Computed values

NbBa2AlO6 (P4/mmm) by DFT-r2SCAN (remark: without LO-TO splitting) → highest phonon wavenumber at q = 0 (without LO–TO splitting) 684 cm-1
Pb4AuRh (I422), +2% biaxial strain parallel to (001) by DFT (LDA) → density of electronic states g(E) within roughly 0.2 eV on either side of the Fermi level 0.511 states/eV per atom, strain energy 7.520 meV/atom, mean in-plane normal stress in the tension-positive convention 2.616 GPa
Na6S2O8FCl (Fm-3m) by SevenNet-l3i5 (machine-learned potential) → cell volume per atom 15 A^3/atom; vs experiment: volume = 14.19 Å³/atom (diffraction)
CoAgCs2F6 (Fm-3m) by DFT-PBEsol → formation energy from the elements -2.1 eV per atom
GaInPSb (R3m), +1.6% uniaxial strain along [0001], other dimensions held by LAK → strain energy 2.519 meV/atom, uniaxial stress (+ tensile, − compressive) 1.763 GPa
Fe2GdGe2 (I4/mmm) by PET-OMat-S (machine-learned potential) → cell volume per atom 16 A^3/atom
ordered InSe0.5S0.5 (P-3m1) by PBE+D3 (remark: without LO-TO splitting) → highest phonon wavenumber at q = 0 (without LO–TO splitting) 271 cm-1
MnTe2 (manganese ditelluride) (Pa-3) by PET-OMat-S (machine-learned potential) → polycrystalline longitudinal sound velocity 4.045 km/s, polycrystalline transverse sound velocity 2.518 km/s, Debye temperature from elastic constants 297.4 K
ZnSn3O4 (I4mm), +1% uniaxial strain along [001] by PBE+U+D3(BJ)-ATM → cell volume per atom 17 A^3/atom
yellow thallium(I) iodide by HSE06@PBE → computed direct band gap 2.668 eV; vs experiment: band gap = 2.79 eV
Ta2ScYO8 (P2), +1.6% biaxial strain parallel to (001) by AM05 → computed direct band gap 4.127 eV
ordered Ba0.5Ca0.5NbO3 (Amm2) by DFT-PBE → D_calc 5.634 g/cm^3, average nearest-neighbour interatomic distance 2.155 Å, lattice constant a 8.144 Å, lattice parameter b 5.736 Å, cell length c 5.795 Å, mean distance between the niobium site and the 6 closest atoms 2.038 Å
AsGa3N4 (P3m1) by revPBE+D3(BJ) → computed VBM–CBM gap 0.1 eV
Co3TaTi2 (P4/mmm), with the lattice vectors of Ti2TaRu3 by DFT (LDA) (remark: doubtful) → magnetic moment per atom 0.0 Bohr magnetons per atom
PbFe2O4 (Cc) by DFT-PBE → lattice constant a 5.382 Å, lattice parameter b 9.458 Å, cell length c 8.786 Å, D_calc 5.686 g/cm^3, average nearest-neighbour interatomic distance 1.925 Å, lattice angle β of the conventional cell 90.00 degrees
Al5AuW2 (P4/mmm), at 10 GPa by EAM (force field) → cell volume per atom 16 A^3/atom